When BeTe (F-43m) is measured, the electronic permittivity is 6.9. Calculations on zinc-blende beryllium telluride (lattice parameters and atomic positions from r2SCAN+rVV10) with r2SCAN yield an electronic contribution to the dielectric constant of 6.90.

Calculations on Nd2Ti2O7 (space group P21) with r2SCANh yield an electronic contribution to the dielectric constant of 4.79.

With r2SCAN+D3, we obtain for columbite calcium metaniobate an electronic contribution to the dielectric constant of 4.40.

When ZnSe (F-43m) is measured, the electronic permittivity is 6. With r2SCAN, we obtain for zinc-blende ZnSe an electronic contribution to the dielectric constant of 6.31.

With revPBE+D3, we obtain for RbTiO(AsO4) (space group Pna21) an electronic contribution to the dielectric constant of 3.84.

Experimentally, Sb2Se3 (Pnma) has an electronic permittivity of 15.1 (Sb2S3 type, single crystal, along c, 300 K, infrared reflectivity). Calculations on orthorhombic diantimony triselenide (space group Pnma, No. 62) with RPBE (remark: it relaxed far from the starting structure) yield an electronic contribution to the dielectric constant of 9.09.

Measurements on C (Fd-3m) find an electronic permittivity of 5.7. With revPBE+D3, we obtain for cubic diamond (carbon) an electronic contribution to the dielectric constant of 5.85.

When ZrS2 (P-3m1) is measured, the electronic permittivity is 9.23 (in the basal plane, infrared reflectivity). With BLYP, we obtain for 1T-zirconium disulphide (remark: it relaxed far from the starting structure) an electronic contribution to the dielectric constant of 4.62.

Calculations on rhombohedral potassium iodate (space group R3m, No. 160) with LDA yield an electronic contribution to the dielectric constant of 4.72.

Experimentally, InP (F-43m) has an electronic permittivity of 9.6 (cubic). With r2SCANh, we obtain for cubic indium monophosphide (space group F$\bar{4}$3m, No. 216) an electronic contribution to the dielectric constant of 9.10.

With PBEsol+U, we obtain for 6H-B phase of Ba$_{3}$NiO$_{9}$Sb$_{2}$ (geometry from r2SCAN with Grimme's D3 correction) (remark: on the structure from r²SCAN+D3) an electronic contribution to the dielectric constant of 4.77.

In the lab, AgGaS2 (I-42d) shows an electronic permittivity of 5.7 (chalcopyrite). Calculations on chalcopyrite silver gallium disulfide (space group I$\bar{4}$2d, No. 122) (r²SCAN-relaxed geometry) with PBEsol (remark: on the structure from r²SCAN) yield an electronic contribution to the dielectric constant of 7.34.